crystal & space group & experimental value & method & formation energy [eV per atom] \\
\hline
tetragonal CsPb$_{2}$Br$_{5}$ & I4/mcm & - & LDA & -1.16 \\
CuF & F-43m & - & PBEsol & -0.69 \\
Ag$_{7}$PbP$_{3}$S$_{12}$ & P2$_{1}$/c & - & vdW-DF-cx & -0.22 \\
C15 ErPt$_{2}$ & - & formation enthalpy -323.3 kJ/mol, or -1.117 eV/atom (powder, direct synthesis calorimetry) & OFR2 & -1.15 \\
B33 ZrPt & - & formation enthalpy -190 kJ/mol & optB88-vdW & -1.16 \\
Re$_{2}$P & Pnma & - & B3LYP & -0.22 \\
rutile FeF$_{2}$ & - & formation enthalpy -711.3 kJ/mol (298 K) & r²SCAN0 & -2.90 \\
rock-salt CoO & Fm$\bar{3}$m & formation enthalpy -237.9 kJ/mol, or -1.233 eV/atom & B3LYP & -1.43 \\
Heusler Rh$_{2}$CuSn & - & - & r²SCAN+D3 & -0.39 \\
NaGe$_{3}$P$_{3}$ & Pmc2$_{1}$ & - & RPBE & -0.19 \\
Magnéli phase V$_{4}$O$_{7}$ & - & formation enthalpy -635 kcal/mol (298 K) & PBEsol & -2.41 \\
Cs$_{2}$CdGe$_{3}$S$_{8}$ & P2$_{1}$2$_{1}$2$_{1}$ & - & B3LYP & -0.82 \\
RbClO$_{3}$ & R3m & formation enthalpy -392.4 kJ/mol (298 K) & HSEsol & -0.77 \\
skutterudite IrAs$_{3}$ & - & - & HSE06, corrected for spin-orbit coupling & -0.57 \\
wurtzite CdSe & - & formation enthalpy -141.9 kJ/mol (α, 298.15 K, from vapour pressure at 813-1013 K, Knudsen effusion) & PBEsol & -0.57 \\
L12 FePd$_{3}$ & - & formation enthalpy -63.99 kJ/mol (high-temperature direct synthesis calorimetry) & r²SCAN+rVV10 & -0.15 \\
Ta$_{5}$Ge$_{3}$ & I4/mcm & - & HSEsol & -0.54 \\
tetragonal Heusler Rh$_{2}$FeSn & - & - & HSE06+D3 & -0.71 \\
orthorhombic gadolinium ferrite & - & formation enthalpy -1370 kJ/mol (compiled experimental thermochemistry) & RPBE & -2.23 \\
monoclinic Cu$_{2}$GeS$_{3}$ & - & formation enthalpy -213.7 kJ/mol, or -0.3691 eV/atom (298 K, EMF) & PBE0 & -0.44 \\
Cs2ZnGe3Te8 & P212121 & - & revPBE+D3 & -0.34 \\
PbB4O7 & Pmn21 & formation enthalpy -683 kcal/mol, or -2.47 eV/atom (polycrystal, 298 K, solution calorimetry) & SCAN & -2.43 \\
zircon-type GdVO$_{4}$ & - & - & revPBE+D3 & -2.90 \\
AlB2-type TbB$_{2}$ & - & - & BEEF-vdW, with its ensemble's spread & -0.55 \\